{"formula": "rock-salt YbS", "sg": "Fm-3m", "xc": "HSE06", "computed smallest direct gap [eV]": 1.104}
{"formula": "TiWO5", "sg": "I4mm", "xc": "PBE0", "computed smallest direct gap [eV]": 2.727}
{"formula": "2H-CuAlO2", "sg": "P6_3/mmc", "case": "+2% (0001) biaxial strain", "xc": "PBE+D4+U", "computed smallest direct gap [eV]": 3.362}
{"formula": "wurtzite GaSb", "case": "pressurized to 2 GPa", "xc": "HSE06", "computed smallest direct gap [eV]": 0.795, "experiment": "GaSb (P63mc): band gap = 0.84 eV (nanostructure, monochromated valence EELS onset)"}